ordered Si$_{0.5}$Sn$_{0.5}$ [#8], +1.5% uniaxial strain along [010] / DFT (r2SCAN) / lattice constant a: 14.02 Å / lattice constant b: 4.271 Å / lattice constant c: 5.985 Å / density: 4.498 g/cm³ / mean distance to the nearest neighbour: 2.498 Å / shortest distance from Sn to its first shell of neighbours: 2.602 Å
Pt3In5Al [P3m1], -1.5% uniaxial strain along [0001] / DFT-PBEsol / lattice constant a: 4.440 Å / lattice constant c: 10.96 Å / density: 10.52 g/cm³ / mean distance to the nearest neighbour: 2.686 Å / shortest distance from Al to its first shell of neighbours: 2.604 Å / longest distance from Al to its first shell of neighbours: 2.697 Å
BiSbSeTe$_{2}$ [#11], -2.4% uniaxial strain along [100] / PBE+D3(BJ) / lattice constant a: 7.180 Å / lattice constant b: 4.271 Å / lattice constant c: 10.19 Å / density: 7.238 g/cm³ / mean distance to the nearest neighbour: 2.979 Å / shortest distance from Te to its first shell of neighbours: 2.937 Å
manganite (HMnO$_{2}$), at 16 GPa / DFT (r2SCAN) / lattice constant a: 5.098 Å / lattice constant b: 5.021 Å / lattice constant c: 5.155 Å / density: 4.827 g/cm³ / mean distance to the nearest neighbour: 1.344 Å / shortest distance from H to its first shell of neighbours: 1.047 Å; vs measured: HMnO2 (P21/c): a = 5.3, b = 5.278, c = 5.307 Å (on the paper's own axes); HMnO2 (manganite (γ), P21/c) at ambient pressure: density = 4.3 g/cm³
dinickel germanide (Ni$_{2}$Ge) [#194] / DFT-PBEsol / lattice constant a: 3.974 Å / lattice constant c: 5.013 Å / density: 9.202 g/cm³ / mean distance to the nearest neighbour: 2.365 Å / shortest distance from Ge to its first shell of neighbours: 2.295 Å / longest distance from Ge to its first shell of neighbours: 2.615 Å; vs measured: a = 3.934, c = 5.056 Å (B8_1)
SrZnTe$_{2}$ [#156], at 0.5 GPa / DFT-PBE / lattice constant a: 4.657 Å / lattice constant c: 8.277 Å / density: 4.361 g/cm³ / mean distance to the nearest neighbour: 2.806 Å / mean distance from the Te site to its first shell of neighbours: 2.867 Å
AgCuAl$_{2}$ [#156] / DFT-PBEsol / lattice constant a: 2.852 Å / lattice constant c: 8.505 Å / density: 6.246 g/cm³ / mean distance to the nearest neighbour: 2.625 Å
MgZn$_{2}$O$_{3}$ [#44] / DFT (LDA) / lattice constant a: 3.203 Å / lattice constant b: 9.566 Å / lattice constant c: 4.482 Å / density: 4.912 g/cm³ / mean distance to the nearest neighbour: 1.948 Å